{"formula": "monoclinic GaAl₃As₂PSb", "sg": "Cm", "xc": "PBEsol", "lowest Γ-point phonon frequency excluding acoustic modes (imaginary reported as negative) [cm^-1]": 74.09}
{"formula": "MgZnO2", "sg": "P-3m1", "xc": "r2SCAN", "V/N [Å³ per atom]": 9.5}
{"formula": "rhombohedral SiBr₃", "sg": "R3̄", "case": "pressure: 1 GPa", "xc": "rVV10", "V/N [Å³ per atom]": 30.4, "experiment": "SiBr3 (C2/m) at ambient pressure: volume = 33.76 Å³/atom (173 K, diffraction)"}
{"formula": "triclinic CuV₂O₆", "sg": "P1̄", "case": "under uniaxial strain of -0.5% in the [001] direction", "xc": "MACE-MPA-0+D3(BJ) (machine-learned potential)", "V/N [Å³ per atom]": 12.3}
{"formula": "orthorhombic SnPb₂SiO₈", "sg": "Cmmm", "xc": "PBEsol", "enthalpy of formation [eV atom⁻¹]": -1.50}
{"formula": "cubic Y₄O", "sg": "Pm3̄m", "xc": "MACE-MPA-0 (machine-learned potential)", "isotropic aggregate V_P [km/s]": 4.870, "transverse acoustic velocity v_T in polycrystalline form [km/s]": 2.886, "Θ_D (elastic) [K]": 326.2}
{"formula": "tetragonal MgLa₂Ga₃", "sg": "P4/mmm", "xc": "PET-OMat-S (machine-learned potential)", "compression modulus [GPa]": 50}
{"formula": "D022 VPd₃", "sg": "I4/mmm", "case": "+1% biaxial strain parallel to (001)", "xc": "r2SCAN", "remark": "without LO-TO splitting", "ω_max(Γ) [cm^-1]": 210}
{"formula": "CuCd2GaTe4", "sg": "I-42m", "xc": "rSCAN", "calculated band gap [eV]": 0.75}
{"formula": "tetragonal Sr₂Li₂CoO₂S₂", "sg": "I4/mmm", "case": "[001] axis strained by +1.5%, remaining dimensions unchanged", "xc": "PBEsol", "net spin moment [μB/atom]": 0.21}
{"formula": "Ba3Lu4O9", "sg": "R3", "case": "+0.75% uniaxial strain along [1-100]", "xc": "r2SCAN", "calculated band gap [eV]": 3.94, "experiment": "unstrained Ba3Lu4O9 (R3): band gap = 5.64 eV (powder, diffuse reflectance)"}
{"formula": "WV2", "sg": "I41/amd", "xc": "SCAN", "calculated band gap [eV]": 0.00}
{"formula": "V3Cu4", "sg": "P6/mmm", "xc": "PBEsol", "calculated band gap [eV]": 0.00}
{"formula": "InAl3Ga3P4Sb3", "sg": "Cm", "xc": "PBEsol", "lowest Γ-point phonon frequency excluding acoustic modes (imaginary reported as negative) [cm^-1]": 28.65}
{"formula": "cubic RuO₂", "sg": "Pa3̄", "xc": "r2SCAN", "remark": "without LO-TO splitting", "ω_max(Γ) [cm^-1]": 616, "experiment": "RuO2 (rutile, P42/mnm): highest zone-centre phonon = 716 cm⁻¹ (single crystal, B2g, highest of Raman-active modes only, Raman scattering)"}
{"formula": "SnSi3", "sg": "Cmcm", "case": "-2% biaxial strain in the (001) plane", "xc": "LDA", "calculated band gap [eV]": 0.00}
{"formula": "monoclinic Sr₂PbO₄", "sg": "P2₁/m", "xc": "PBEsol+D3(BJ)", "remark": "doubtful: it includes the strain energy of another functional's geometry", "enthalpy of formation [eV atom⁻¹]": -1.99, "experiment": "Sr2PbO4 (Pbam): formation enthalpy = -1565 kJ/mol (powder, 298.15 K, isoperibol solution calorimetry in 6M HCl)"}
{"formula": "rhombohedral Li₅H₄F", "sg": "R3̄m", "xc": "r2SCAN", "volumetric mass density [g/cm³]": 1.193, "nearest-neighbor distance averaged over all atoms [Å]": 1.999, "lattice parameter along the a axis [Å]": 2.829, "c [Å]": 34.77, "mean Li-site bond distance (CN = 6) [Å]": 2.003}
{"formula": "TiIn3N4", "sg": "Pm", "xc": "PBEsol", "calculated band gap [eV]": 0.00}
{"formula": "trigonal K₃H₂F", "sg": "P3̄m1", "xc": "r2SCAN", "volumetric mass density [g/cm³]": 1.819, "nearest-neighbor distance averaged over all atoms [Å]": 2.745, "lattice parameter along the a axis [Å]": 3.904, "c [Å]": 9.565, "mean K-site bond distance (CN = 6) [Å]": 2.762}
{"formula": "monoclinic Pb₂MgSn₃Se₆", "sg": "C2/m", "xc": "rSCAN", "calculated band gap [eV]": 0.61}
{"formula": "tetragonal NbNi₆Cd", "sg": "P4/mmm", "xc": "HSE06", "remark": "without LO-TO splitting", "ω_max(Γ) [cm^-1]": 268}
{"formula": "hexagonal Ag₂InGaO₄", "sg": "P6̄m2", "xc": "PBEsol", "V/N [Å³ per atom]": 13.2}
{"formula": "orthorhombic MgPt₅", "sg": "Cmmm", "case": "under uniaxial strain of -0.75% in the [100] direction", "xc": "PBEsol", "DOS within ~0.2 eV of E_F [states/eV per atom]": 0.810, "ΔE vs. the undeformed cell [meV atom⁻¹]": 0.566, "uniaxial stress σ (positive in tension) [GPa]": -1.435}
{"formula": "tetragonal InGa₂AlP₄", "sg": "P4̄2m", "xc": "r2SCAN", "lowest Γ-point phonon frequency excluding acoustic modes (imaginary reported as negative) [cm^-1]": 86.42}
{"formula": "monoclinic Hf₃PtSe₆Te₂", "sg": "P2/m", "xc": "HSE06+D3(BJ)", "calculated band gap [eV]": 0.00}
{"formula": "Sc4GaN5", "sg": "I4/m", "case": "on the lattice of Sc4InN5", "xc": "HSE06", "nearest-neighbor distance averaged over all atoms [Å]": 2.245, "mean Ga-site bond distance (CN = 6) [Å]": 2.250}
{"formula": "zinc-blende MgSe", "sg": "F4̄3m", "case": "-1.2% biaxial strain parallel to (111)", "xc": "MACE-MPA-0 (machine-learned potential)", "ΔE vs. the undeformed cell [meV atom⁻¹]": 2.314, "mean in-plane stress σ_∥ (positive = tensile) [GPa]": -1.154}
{"formula": "rhombohedral CdZnSeTe", "sg": "R3m", "xc": "PBE0", "calculated band gap [eV]": 1.47}
{"formula": "HfO2", "sg": "Pca21", "case": "-1% biaxial strain in the (100) plane", "xc": "SCAN+rVV10", "V/N [Å³ per atom]": 10.7, "experiment": "unstrained HfO2 (P21/c): volume = 11.53 Å³/atom (diffraction)"}
{"formula": "Hf₂CSn MAX phase", "xc": "OFR2", "calculated band gap [eV]": 0.00}
{"formula": "AlPS4", "sg": "P222", "xc": "MS-PBEl", "remark": "doubtful: it includes the strain energy of another functional's geometry", "enthalpy of formation [eV atom⁻¹]": -0.61}